Task: estimate the DFT (PBEsol) result for Ta3Al5 [Pmmm] (remark: without LO-TO splitting).
Answer: maximum zone-center phonon frequency (no LO-TO splitting) 354 cm^-1

Task: estimate the DFT (PBEsol) result for Ca3Al2GaSi2TaO14 [C2].
Answer: static k value 20

Q: What does DFT-LDA give for ordered ZnSe0.75Te0.25 [Pmm2] (+5.4% shear deformation between [100] and [001])?
A: The calculated energy band gap is 1.0 eV.

Task: estimate the PET-OMAD-S (machine-learned potential) result for Ca4GeTe5 [I4/mmm] (remark: without LO-TO splitting).
Answer: maximum zone-center phonon frequency (no LO-TO splitting) 188 cm^-1

Q: What does MACE-MPA-0 (machine-learned potential) give for Rh7Co [Fm-3m] (remark: not the ground state; without LO-TO splitting)?
A: The maximum zone-center phonon frequency (no LO-TO splitting) is 235 cm^-1.

Q: What does PET-OMat-S+D3(BJ) (machine-learned potential) give for ordered InSeBr0.5I0.5 [Cm] (at the lattice parameters of In2Te2BrI) (remark: without LO-TO splitting)?
A: The maximum zone-center phonon frequency (no LO-TO splitting) is 230 cm^-1.

Task: estimate the HSE06 hybrid DFT result for InGa4N5 [R3m].
Answer: formation enthalpy -0.4 eV/atom

Q: What does PBEsol+U give for AuCrS2 [R-3m] (+2% biaxial strain in the (10-10) plane)?
A: The total magnetic moment per atom is 0.0 Bohr magnetons per atom.

Q: What does mTASK give for LuClI2 [P21/m] (remark: doubtful)?
A: The CBM effective mass is 0.98 m₀.

Task: estimate the DFT (PBEsol) result for ordered TiNiCuIn0.5Al0.5 [P-4m2].
Answer: bulk resistivity at room temperature 36 micro-ohm cm

Q: What does SevenNet-0 (machine-learned potential) give for YTiPdCu [F-43m]?
A: The atomic volume is 18 Å³ per atom.

Q: What does DFT (PBEsol) give for aluminum antimonide [P63/mmc] (biaxially strained by -1% in the (0001) plane)?
A: The atomic volume is 23 Å³ per atom.
Experiment gives unstrained AlSb (F-43m) a volume of 28.86 Å³/atom (diffraction).

Task: estimate the DFT (PBEsol) result for Mo2CuGa [Pmmm] (on the lattice of V2CuGa).
Answer: calculated energy band gap 0.0 eV

Q: What does r2SCAN+D3(BJ) give for gold monoiodide [P-3m1] (remark: without LO-TO splitting)?
A: The maximum zone-center phonon frequency (no LO-TO splitting) is 125 cm^-1.

Task: estimate the DFT (PBEsol) result for InGdPtGe2 [I-4m2].
Answer: atomic volume 20 Å³ per atom

Q: What does DFT (PBEsol) give for MgCdHgSe3 [Cm] (remark: doubtful)?
A: The mean electronic dielectric constant ε_∞ is 8.001, the lattice thermal conductivity (κ_xx + κ_yy + κ_zz)/3 at 300 K is 1.733 W/mK, the orientation-averaged phonon thermal conductivity at 300 K for isotopically pure material is 1.746 W/mK and the mean long-wavelength refractive index is 2.829.

Task: estimate the r2SCAN meta-GGA result for RuCoAl [Cmcm] (biaxially strained by +1.6% in the (001) plane).
Answer: total magnetic moment per atom 0.9 Bohr magnetons per atom

Q: What does MS2 give for FeIr2Cd3 [P4/mmm] (remark: not the ground state)?
A: The density of states within about 0.2 eV of the Fermi energy is 0.369 states/eV per atom, the spin polarization near the Fermi level is -14.68 % and the largest on-site spin moment is 2.855 Bohr magnetons.

Task: estimate the HSE06 hybrid DFT result for GaAlNP [P3m1] ([0001] axis strained by +4.5%, remaining dimensions unchanged).
Answer: E_strain 26.25 meV per atom and tension-positive uniaxial stress 11.64 GPa

Task: estimate the DFT (PBEsol) result for CoGe2 [Cmce] (+3.6% shear strain between [001] and [100]) (remark: without LO-TO splitting).
Answer: maximum zone-center phonon frequency (no LO-TO splitting) 300 cm^-1

Task: estimate the DD-RSH-CAM result for ordered Sr0.5Ca0.5Ag2S2 [C2/m] (at the lattice parameters of BaCaAg4S4).
Answer: calculated energy band gap 2.2 eV

Task: estimate the r2SCAN meta-GGA result for silicon phosphide [I4mm].
Answer: density ρ 3.063 g/cm³, average nearest-neighbour interatomic distance 2.301 Å, lattice parameter a 3.405 Å, lattice parameter c 5.524 Å and average distance from the Si site to its 5 nearest neighbors 2.421 Å
In the lab, SiP (Cmc21) shows a density of 2.4 g/cm³ (powder).

Q: What does DFT (PBEsol) give for LiTiRhSn [F-43m]?
A: The atomic volume is 15 Å³ per atom.

Task: estimate the vdW-DF-cx result for rock-salt lead(II) selenide [Fm-3m] (biaxially strained by +1% in the (110) plane).
Answer: E_strain 1.800 meV per atom and half-trace of the in-plane stress tensor (compression negative) 0.952 GPa